Calculated properties

formula; space group; case; functional; remark; result; experimental value
orthorhombic LaLu5IrTe2; Amm2; -; DFT-PBEsol; -; electronic density of states near the Fermi level (within about 0.2 eV) 0.741 states/eV per atom; -
cubic TiRuRhAl; F-43m; -1.2% biaxial strain in the (110) plane; DFT-HSE06; doubtful; calculated bandgap energy 0.4 eV; -
tetragonal VCrPt6; P4/mmm; -; DFT-r2SCAN; -; total magnetic moment per atom 0.5 μB per atom; -
rhombohedral MgLa2ZrO6; R-3; +1.5% biaxial strain in the (0001) plane, other dimensions held; DFT-PBEsol; -; calculated lowest direct bandgap 4.157 eV; -
hexagonal Na3Al3Ga2N6; P-6; -; SevenNet-l3i5 (machine-learned potential); without LO-TO splitting; maximum zone-center phonon frequency (no LO-TO splitting) 661 cm^-1; -
hexagonal BaHOBr; P6_3mc; -; DFT (LDA); -; electron effective mass 0.36 m₀; -
tetragonal Ti4CoCu; P4/mmm; +1% biaxial strain in the (110) plane; DFT-r2SCAN; -; atomic volume 15 Å^3/atom; -
orthorhombic PbSiOSe2; P2_12_12_1; -; DFT-r2SCAN; -; "transverse wave speed c_T in a polycrystalline solid 1.705 km s⁻¹; Debye temperature from elastic constants 193.7 K"; -
Mo3S4Se2; Cm; -; PBEsol+DMFT; -; "largest persistent d-electron local moment in the paramagnet 0.059 Bohr magnetons; largest equal-time local magnetic moment of any d shell 1.733 Bohr magnetons"; -
Zr4Pt2NiPd; Pm; -0.8% biaxial strain in the (001) plane; DFT-r2SCAN; -; calculated bandgap energy 0.0 eV; -
tetragonal AgSc4AlSe8; P-42m; +1.2% uniaxial strain along [100]; DFT (LDA); -; hole effective mass (harmonic mean over directions) 1.194 m₀; -
tetragonal Ba2UCuO6; I4/m; -; DFT-HSE06; -; total magnetic moment per atom 0.1 μB per atom; -
TaPd; P4/nmm; -1.5% biaxial strain in the (001) plane; DFT-r2SCAN; -; "electronic density of states near the Fermi level (within about 0.2 eV) 0.500 states/eV per atom; average Fermi velocity 4.817 10⁵ m/s; E_strain 7.035 meV atom⁻¹; mean biaxial stress (tension positive) -4.377 GPa"; -
monoclinic Pb3SeSI2; Cm; -; SevenNet-0 (machine-learned potential); -; atomic volume 38 Å^3/atom; -
Fe2B; I4/mcm; +1.2% biaxial strain in the (001) plane; TM; -; "electronic density of states near the Fermi level (within about 0.2 eV) 0.651 states/eV per atom; spin polarization ratio near the Fermi energy -12.50 %; largest atomic spin magnetic moment 1.987 Bohr magnetons"; unstrained Fe2B (tetragonal CuAl2-type, I4/mcm): ordered moment 1.9 μB (for Fe)
Ag2CdZn3Ga2S8; P1; -; DFT-r2SCAN; -; hole effective mass (harmonic mean over directions) 0.571 m₀; -